Simulation summary

At the PBEsol level, As2 Bi1 Na3 Sr3 Zn3 (#44) shows an average volume per atom of 25.6 Å³ per atom.
According to optB86b-vdW, Ag2 Ni1 S4 Sn1 (#42) has a magnetic moment of 0.00 Bohr magnetons per atom.
According to mTASK, Al1 Ni1 Ru1 Ti1 (#216) (on the lattice of TiRuRhAl) has an electronic DOS in a window of about ±0.2 eV centered on the Fermi energy of 0.376 states/eV per atom, a mean carrier speed at the Fermi energy of 3.918 10⁵ m/s, a spin polarization P close to the Fermi level of 50.99 % and a maximum atom-resolved spin moment of 0.668 μ_B.
At the PBEsol level, Al1 As1 B1 N1 (#160) shows a c33 of 349.0 GPa, a c44 of 70.75 GPa, a Hill-averaged Poisson ratio of 0.225, a longitudinal wave speed cL in a polycrystal of 8.272 km s⁻¹, a polycrystalline shear wave velocity of 4.931 km s⁻¹ and an elastic Debye temperature θD of 702.1 K.
Measurements on unstrained MgGeO3 (Pbca) find an optical gap of 5.68 eV (polycrystal, 295 K, diffuse reflectance). At the vdW-DF2 level, CaIrO3-type MgGeO3 (-0.5% biaxial strain in the (100) plane) shows a theoretical band gap of 2.83 eV.
According to LDA, MgPtPdSi (F-43m) has an electronic DOS in a window of about ±0.2 eV centered on the Fermi energy of 0.392 states/eV per atom and a mean carrier speed at the Fermi energy of 8.077 10⁵ m/s.
According to r2SCAN+rVV10, CsRbIn2Br6 (Cm) has a theoretical band gap of 3.06 eV.
At the PBEsol level, ordered W0.625Mo0.375 (#115) shows a formation energy of 0.10 eV atom⁻¹.
At the r²SCAN level, Nb1 Si6 Ta1 W1 (#42) shows a formation energy of -0.37 eV atom⁻¹.
According to PET-OMat-S (machine-learned potential), F6 Fe2 Sr1 (#162) (remark: doubtful: it relaxed to a cell whose proportions differ from the given one's by over 8%; without LO-TO splitting) has a top zone-centre optical mode of 408 cm^-1.
At the r²SCAN level, As1 Ga2 In2 Sb3 (#156) (-1.5% biaxial strain in the (0001) plane) shows a softest optical mode frequency at q = 0 (negative if unstable) of 31.29 cm^-1.
At the rVV10 level, Al1 Ge1 Te3 (#162) shows a formation energy of -0.21 eV atom⁻¹.